Fe3AlSiGe (space group No. 51), 2 + 2 superlattice | PET-OMat-S (machine-learned potential) | enthalpy of formation -0.30 eV/atom
BaPt2Cu2Au (space group No. 66) | r2SCAN | DOS within ~0.4 eV of EF 0.380 states/eV per atom
BAl2PSb2 (space group No. 44) | PET-OMat-S (machine-learned potential) | transverse acoustic velocity vT in polycrystalline form 2.978 km/s | Debye temperature from elastic constants 348.2 K
SrAlBi2 (space group No. 123) | PBEsol | enthalpy of formation -0.33 eV/atom
CdHgSeS (space group No. 166), 4 + 4 superlattice | PET-OMAD-S (machine-learned potential) | mean atomic volume 21.3 Å^3/atom
Heusler Fe2TiSi | HSE06 | computed band-gap energy 1.96 eV; vs measured: Fe2TiSi (full Heusler L2_1, Fm-3m): band gap 0.4 eV (film, 300 K, optical absorption)
Mg2CoZn3 (space group No. 166) | PBEsol | mean atomic volume 14.7 Å^3/atom
HfVRuNi (space group P4mm) | r2SCAN | enthalpy of formation -0.35 eV/atom
Ti3Ge (space group No. 223) | rSCAN (remark: doubtful: it includes the strain energy of another functional's geometry) | enthalpy of formation -0.44 eV/atom
WC-type tantalum carbide | WC (remark: doubtful: it includes the strain energy of another functional's geometry) | enthalpy of formation -0.27 eV/atom; vs measured: TaC (Fm-3m): formation enthalpy -146.5 kJ/mol (298 K)
Hf4Co2NiPd (space group No. 25), 2 + 2 superlattice | PET-OMat-S (machine-learned potential) | mean atomic volume 16.7 Å^3/atom
HfTi2AlN (space group Cmcm) | HISS | computed band-gap energy 0.00 eV
CdZn5Se3S3 (space group R3), 2 + 2 superlattice | r2SCAN | mean atomic volume 22.0 Å^3/atom
CoIr2Si2 (space group No. 164) | MACE-MPA-0 (machine-learned potential) | bulk modulus B 210 GPa
Ta2AsP (space group No. 25), 2 + 2 superlattice | r2SCAN | ρ 11.71 g/cm3 | mean NN distance 2.558 Å | unit cell dimension a 3.379 Å | b-axis lattice constant 3.383 Å | unit cell dimension c 11.60 Å | average distance d_avg from P to the 6 nearest atoms 2.550 Å
RhAuCd4 (space group No. 123) | LDA | DOS within ~0.4 eV of EF 0.352 states/eV per atom
InCrFCl2 (space group P4/mmm) | CHGNet 0.3.0 (machine-learned potential) | bulk modulus B 33 GPa
TiNbMoRu4Ag (space group No. 123), 1 + 1 superlattice | PET-MAD-S 1.6 (machine-learned potential) | bulk modulus B 201 GPa
GeSiC (space group No. 119) | PBEsol | DOS within ~0.4 eV of EF 0.196 states/eV per atom
Ca2Mn2SbAsH2 (space group No. 99), 1 + 1 superlattice | SCAN+rVV10 (remark: not the ground state; doubtful: the cells may be in different spin or electronic states, so their differences needn't come from the stated change) | DOS within ~0.4 eV of EF 0.406 states/eV per atom | spin polarization near EF -10.85 % | maximum spin magnetic moment on a single atom 2.568 μ_B
MnFeNi4GaSi (space group P4mm), 2 + 2 superlattice | MACE-MPA-0 (machine-learned potential) | mean atomic volume 11.7 Å^3/atom
AgSb (space group No. 51) | mBEEF | real part of the complex refractive index at 193 nm 0.897 | extinction coefficient at 193 nm 1.911
bcc tungsten | r2SCAN | ν_VRH 0.285 | longitudinal acoustic velocity (polycrystalline average) 5.276 km/s | transverse acoustic velocity vT in polycrystalline form 2.894 km/s | Debye temperature from elastic constants 381.9 K; vs measured: Poisson's ratio 0.28 (wire), longitudinal speed of sound 5.233 km/s (298 K), transverse speed of sound 2879 m/s, or 2.879 km/s (bcc, polycrystal), Debye temperature 388 K (calorimetric)
TiMnCo4Sn2 (space group No. 129), 2 + 2 superlattice | r2SCAN | longitudinal acoustic velocity (polycrystalline average) 5.776 km/s | transverse acoustic velocity vT in polycrystalline form 3.229 km/s | Debye temperature from elastic constants 448.9 K